an estimate of Ce³⁺'s light (PBEsol ΔSCF and a learned potential's force constants, scaled to measurement) predicts that Ca2AlO3Br (space group P4/nmm) has an estimated Ce³⁺ 5d→4f emission energy of 3.16 eV.
an estimate of Ce³⁺'s light (r²SCAN+U ΔSCF and a learned potential's force constants, scaled to measurement) gives sodalite-type Sr4Al6WO16 (space group I-43m, #217) (remark: in a strongly distorted host) an estimated Ce³⁺ 5d→4f emission energy of 3.26 eV.
an estimate of Ce³⁺'s light (r²SCAN+U ΔSCF and a learned potential's force constants, scaled to measurement) gives tetragonal perovskite SrHfO3 an estimated Ce³⁺ 5d→4f emission energy of 3.64 eV.
an estimate of Ce³⁺'s light (PBEsol ΔSCF and a learned potential's force constants, scaled to measurement) predicts that La2MgHfO6 (space group R-3, #148) has an estimated Ce³⁺ 5d→4f emission energy of 3.38 eV.
an estimate of Ce³⁺'s light (PBEsol ΔSCF and a learned potential's force constants, scaled to measurement) gives Ba(BrO3)2 (space group Fdd2) an estimated Ce³⁺ 5d→4f emission energy of 2.75 eV.
an estimate of Ce³⁺'s light (r²SCAN+U ΔSCF and a learned potential's force constants, scaled to measurement) gives BaAl2O(BO3)2 (space group R32) an estimated Ce³⁺ 5d→4f emission energy of 4.14 eV.
an estimate of Ce³⁺'s light (PBEsol ΔSCF and a learned potential's force constants, scaled to measurement) gives NaBaGaS3 (space group Pnma) an estimated Ce³⁺ 5d→4f emission energy of 2.82 eV.
an estimate of Ce³⁺'s light (r²SCAN+U ΔSCF and a learned potential's force constants, scaled to measurement) gives Sr2AlO3Br (space group P4/nmm, #129) an estimated Ce³⁺ 5d→4f emission energy of 3.17 eV.
an estimate of Ce³⁺'s light (PBEsol ΔSCF and a learned potential's force constants, scaled to measurement) predicts that CaCO3 (space group P-1, #2) has an estimated Ce³⁺ 5d→4f emission energy of 3.41 eV.
an estimate of Ce³⁺'s light (PBEsol ΔSCF and a learned potential's force constants, scaled to measurement) predicts that Y3O4Br (space group Cmcm, #63) has an estimated Ce³⁺ 5d→4f emission energy of 3.10 eV.
an estimate of Ce³⁺'s light (PBEsol ΔSCF and a learned potential's force constants, scaled to measurement) gives RbLuO2 (space group R-3m, #166) an estimated Ce³⁺ 5d→4f emission energy of 1.99 eV.
an estimate of Ce³⁺'s light (r²SCAN+U ΔSCF and a learned potential's force constants, scaled to measurement) predicts that bixbyite Lu2O3 has an estimated Ce³⁺ 5d→4f emission energy of 2.03 eV.